Computed values

compound & symmetry & system & theory & remark & result & expt. \\
\hline
RbMgBO3 & P63/mmc & - & MACE-MPA-0 (machine-learned potential) & - & Hill-averaged shear modulus G$_{H}$ 37.24 GPa; isotropic Young's modulus in the Voigt–Reuss–Hill (VRH) scheme 98.05 GPa; ν (Hill average) 0.317 & - \\
PbSi$_{2}$C$_{3}$ & No. 156 & - & GW (G₀W₀@LDA) & - & theoretical band-gap energy 0.91 eV & - \\
Hf2NbN3 & P-3m1 & +1.5% uniaxial strain along [0001] & GGA-PBE & doubtful & E$_{strain}$ 2.474 meV/atom & - \\
Mg2ZnO3 & I4/mmm & +4.5% shear strain between [001] and [110] & GGA-PBEsol & - & E$_{strain}$ 7.310 meV/atom; tangential stress 5.486 GPa & - \\
CaZn$_{3}$Te$_{4}$ & No. 38 & - & MACE-MPA-0 (machine-learned potential) & - & formation enthalpy -0.64 eV per atom & - \\
MgCu2-type SrAl$_{2}$ & - & - & GGA-PBEsol & - & mass per unit volume 3.410 g/cc; ⟨d$_{NN}$⟩ 3.066 Å; unit-cell parameter a 8.201 Å; average distance from the Sr site to its 16 nearest neighbors 3.438 Å & a = 8.325 Å; SrAl2 (orthorhombic, Imma): density = 3.12 g/cm³ \\
GeAs$_{2}$STe$_{3}$ & No. 160 & - & r2SCAN+rVV10 & doubtful: it includes the strain energy of another functional's geometry & formation enthalpy -0.01 eV per atom & - \\
Ta2NbCN2 & Pm & - & r2SCAN meta-GGA & - & mass per unit volume 11.73 g/cc; ⟨d$_{NN}$⟩ 2.089 Å; unit-cell parameter a 5.202 Å; length of lattice vector b 2.927 Å; lattice constant c 5.279 Å; ∠(a, c) of the conventional cell 119.4 ° & - \\
ordered Sn$_{0.5}$Si$_{0.5}$O$_{2}$ & No. 5 & at 3 gigapascals & PBE0@PBE & - & theoretical smallest direct gap 5.398 eV & - \\
PbVCSn & P3m1 & - & GGA-PBEsol & - & formation enthalpy 0.77 eV per atom & - \\
Li2Au3H6 & C2/m & - & GGA-PBE & - & average H-site bond length (first coordination sphere) 1.704 Å & - \\
FeCoP2O8 & P21/m & - & r2SCAN meta-GGA & - & total magnetic moment per atom 0.08 μ_B/atom & - \\
Cr$_{2}$F$_{3}$Cl$_{3}$ & - & isolated sheet & HSE03 & - & maximum local spin moment 2.910 μB & - \\
cubic dimagnesium silicide & - & - & r2SCAN meta-GGA & - & compression modulus 58 GPa & bulk modulus = 55 GPa (Voigt average from measured stiffnesses) \\
bcc elemental iron & No. 229 & (001) biaxial strain, ε = +2% & GGA-PBEsol & - & density of electronic states g(E) within roughly 0.2 eV on either side of the Fermi level 0.936 states/eV per atom; average band velocity magnitude at E$_{F}$ 3.959 10⁵ m/s; degree of spin polarisation around E$_{F}$ 46.21 %; maximum local spin moment 2.205 μB & unstrained Fe (bcc, Im-3m): ordered moment = 2.2 μB (for Fe, 0 K, neutron diffraction) \\
Pb2GaSbO6 & P4/mmm & +2% biaxial strain in the (100) plane & r2SCAN+rVV10 & - & E$_{strain}$ 9.522 meV/atom; average in-plane stress (σ$_{xx}$ + σ$_{yy}$)/2 (tensile > 0) 5.906 GPa & - \\
Nb3AsP2 & Cm & Cm order with 42% unlike pairs & GGA-PBE & - & formation enthalpy -0.90 eV per atom & - \\
LuSBr & No. 59 & - & rev-vdW-DF2 & - & theoretical band-gap energy 2.64 eV & - \\
Bi2TiAlO6 & I4/m & - & MACE-MPA-0 (machine-learned potential) & - & volume per atom 11.6 A^3/atom & - \\
VOSe & No. 65 & - & GGA-PBE & - & total magnetic moment per atom 0.35 μ_B/atom & - \\
GeC4 & R3m & - & GGA-PBE & - & volume per atom 8.2 A^3/atom & - \\
MoCrC$_{2}$ & No. 164 & - & GGA-PBEsol & - & theoretical band-gap energy 0.00 eV & - \\
Hf$_{4}$PtSi$_{3}$ & No. 6 & (001) biaxial strain, ε = +1.5% & r2SCAN meta-GGA & - & density of electronic states g(E) within roughly 0.2 eV on either side of the Fermi level 0.538 states/eV per atom & - \\
W3GeSi5 & Imm2 & +0.75% shear strain between [100] and [001] & MACE-MPA-0 (machine-learned potential) & - & E$_{strain}$ 0.419 meV/atom; tangential stress 1.302 GPa & - \\
TaSbO$_{5}$ & No. 1 & 33% unlike-species pairs, P1 ordering & GGA-PBEsol & - & volume per atom 13.8 A^3/atom & - \\
Au3Br2I & I4/mmm & - & GGA-PBEsol & - & formation enthalpy 0.08 eV per atom & - \\
Cs$_{2}$CaH$_{2}$Cl$_{2}$ & No. 123 & using the Rb$_{2}$CaH$_{2}$Cl$_{2}$ cell parameters & HSE06 hybrid DFT & - & theoretical smallest direct gap 5.136 eV & - \\
Bi2BrICl4 & - & sheet, +1.5% biaxial strain in its plane & HSE06@PBE & - & theoretical smallest direct gap 3.908 eV & - \\
1T-tantalum disulphide & No. 164 & at 2 gigapascals & DFT-LDA & - & volume per atom 17.2 A^3/atom & TaS2 (Fmm2) at ambient pressure: volume = 35.06 Å³/atom (diffraction) \\
MoCoSi & No. 216 & - & GGA-PBE & - & volume per atom 14.3 A^3/atom & - \\
InAlO3 & R3 & +1.5% biaxial strain in the (0001) plane & DFT-LDA & - & E$_{strain}$ 6.798 meV/atom; average in-plane stress (σ$_{xx}$ + σ$_{yy}$)/2 (tensile > 0) 6.690 GPa & - \\
ordered Hf$_{0.2}$Zr$_{0.8}$N & No. 87 & - & r2SCAN meta-GGA & - & volume per atom 12.0 A^3/atom & - \\